Simulation summary

## PdCo (R-3m)
DFT (PBE) results
density of states within about 0.2 eV of the Fermi level: 1.172 states/eV per atom
mean Fermi velocity: 3.371 10⁵ m/s
spin polarisation near the Fermi level: -75.78 %
largest spin moment on one atom: 2.024 μB
experiment: PdCo (alloy, Fm-3m): ordered moment = 2 μB (for Co, neutron diffuse scattering)

## Pd7Se2(010) slab (P21/c), 5.3 Å film
DFT-LDA results
work function: 5.0 eV